Simulation summary

compound & space group & case & method & remark & result & expt. \\
\hline
Hf2ZrTiN4 & C2/m & -3% biaxial strain in the (100) plane & PBEsol & - & density of states within about 0.2 eV of the Fermi level 0.335 states/eV per atom; energy relative to the unstrained cell 32.27 meV/atom; mean in-plane stress, positive in tension -16.22 GPa & - \\
NbAg$_{3}$ & P4/nmm & -1.5% [001] uniaxial strain & PBEsol & - & density of states within about 0.2 eV of the Fermi level 0.442 states/eV per atom; energy relative to the unstrained cell 1.462 meV/atom; uniaxial stress, positive in tension -1.726 GPa & - \\
WIn$_{8}$ & I4/mmm & - & SG4 & - & density of states within about 0.2 eV of the Fermi level 0.620 states/eV per atom & - \\
MoSi2-type Cr$_{2}$Al & - & uniaxial strain ∥ [100]: +2%, transverse dimensions constant & HSE06 & - & density of states within about 0.2 eV of the Fermi level 0.483 states/eV per atom; mean Fermi velocity 4.729 10⁵ m/s & - \\
Cr$_{3}$W$_{2}$ & C2/m & - & r2SCAN & - & density of states within about 0.2 eV of the Fermi level 0.583 states/eV per atom; shear modulus (Hill average) 133.5 GPa; Young's modulus (Hill average) 346.6 GPa; Poisson's ratio (Hill average) 0.298; longitudinal speed of sound in a polycrystal 5.964 km/s; transverse speed of sound in a polycrystal 3.198 km/s & - \\
Ta$_{2}$CrMn$_{3}$ & R$\bar{3}$m & ferromagnetic alignment & LDA & - & density of states within about 0.2 eV of the Fermi level 1.722 states/eV per atom; largest spin moment on one atom 0.004 μB & - \\
TiIr$_{5}$ & F$\bar{4}$3m & lattice parameters set to TiCo$_{5}$ values & HSE06 & - & density of states within about 0.2 eV of the Fermi level 0.578 states/eV per atom & - \\
Nb2Pd & Fmmm & - & HISS & - & density of states within about 0.2 eV of the Fermi level 0.547 states/eV per atom; mean Fermi velocity 6.205 10⁵ m/s; shear modulus (Hill average) 65.93 GPa; Young's modulus (Hill average) 178.3 GPa; Poisson's ratio (Hill average) 0.352; longitudinal speed of sound in a polycrystal 5.444 km/s & - \\
PtCo$_{3}$Ni & R3m & +1.5% [010] uniaxial strain & PBEsol & - & density of states within about 0.2 eV of the Fermi level 1.143 states/eV per atom; spin polarisation near the Fermi level -71.75 %; largest spin moment on one atom 1.807 μB; energy relative to the unstrained cell 2.604 meV/atom; uniaxial stress, positive in tension 4.671 GPa & - \\
Mn$_{3}$Fe$_{3}$PtCo & P4mm & (001) in-plane biaxial strain of -0.75% & BEEF-vdW & doubtful & density of states within about 0.2 eV of the Fermi level 1.265 states/eV per atom; spin polarisation near the Fermi level -9.26 %; largest spin moment on one atom 2.176 μB & - \\
WMo2Ru3 & P-6m2 & - & TASK & - & density of states within about 0.2 eV of the Fermi level 0.793 states/eV per atom & - \\
TaIrNi$_{2}$ & P4/mmm & - & PBEsol & - & density of states within about 0.2 eV of the Fermi level 0.361 states/eV per atom; mean Fermi velocity 2.540 10⁵ m/s; shear modulus (Hill average) 133.2 GPa; Young's modulus (Hill average) 344.5 GPa; elastic constant C11 423.1 GPa; elastic constant C12 241.6 GPa & - \\
CaY2GaO & P4/mmm & - & WC & - & density of states within about 0.2 eV of the Fermi level 0.407 states/eV per atom & - \\
PdAu$_{6}$Sn & I4/mmm & - & r2SCAN+D3(BJ)-ATM & - & density of states within about 0.2 eV of the Fermi level 0.248 states/eV per atom & - \\
Co2Cu3 & R-3m & - & HSE06 & - & density of states within about 0.2 eV of the Fermi level 0.293 states/eV per atom; spin polarisation near the Fermi level -25.46 %; largest spin moment on one atom 2.134 μB & - \\
Sc4PSeS2 & P2/m & - & PBEsol & - & density of states within about 0.2 eV of the Fermi level 0.422 states/eV per atom & - \\
Cr$_{7}$Ge & Pm$\bar{3}$ & (111) in-plane biaxial strain of +2% & r2SCAN+SOC & - & density of states within about 0.2 eV of the Fermi level 0.771 states/eV per atom & - \\
PoSe3 & Im-3m & +2.25% biaxial strain in the (001) plane, other dimensions held & MS0 & - & density of states within about 0.2 eV of the Fermi level 0.590 states/eV per atom; mean Fermi velocity 12.28 10⁵ m/s; mean in-plane stress, positive in tension 3.176 GPa & - \\
FeAu & R$\bar{3}$m & - & GAM & - & density of states within about 0.2 eV of the Fermi level 0.899 states/eV per atom; spin polarisation near the Fermi level -68.48 %; largest spin moment on one atom 3.114 μB; energy relative to the P4/mmm structure 43.82 meV/atom & FeAu (P4/mmm): ordered moment 2.5 μB (film, for Fe) \\
Ti$_{4}$RuCo$_{4}$Ni & P4/mmm & (001) in-plane biaxial strain of +1.5% & rSCAN & - & density of states within about 0.2 eV of the Fermi level 0.889 states/eV per atom & - \\
Mn$_{2}$Pd$_{4}$InPb & R$\bar{3}$m & - & PBEsol & - & density of states within about 0.2 eV of the Fermi level 0.456 states/eV per atom; spin polarisation near the Fermi level -13.68 %; shear modulus (Hill average) 27.26 GPa; Young's modulus (Hill average) 76.80 GPa; elastic constant C11 211.7 GPa; elastic constant C12 116.5 GPa & - \\
Mo3Pt5 & Cmmm & - & vdW-DF-cx & - & density of states within about 0.2 eV of the Fermi level 1.104 states/eV per atom & - \\
FeRhPt4 & Amm2 & - & LDA & - & density of states within about 0.2 eV of the Fermi level 1.298 states/eV per atom; spin polarisation near the Fermi level 17.52 %; largest spin moment on one atom 3.047 μB & - \\
Mg$_{2}$Y$_{6}$N & Fm$\bar{3}$m & - & r2SCAN & - & density of states within about 0.2 eV of the Fermi level 0.786 states/eV per atom; shear modulus (Hill average) 37.55 GPa; Young's modulus (Hill average) 91.09 GPa; elastic constant C11 87.65 GPa; elastic constant C12 35.52 GPa; elastic constant C44 47.96 GPa & - \\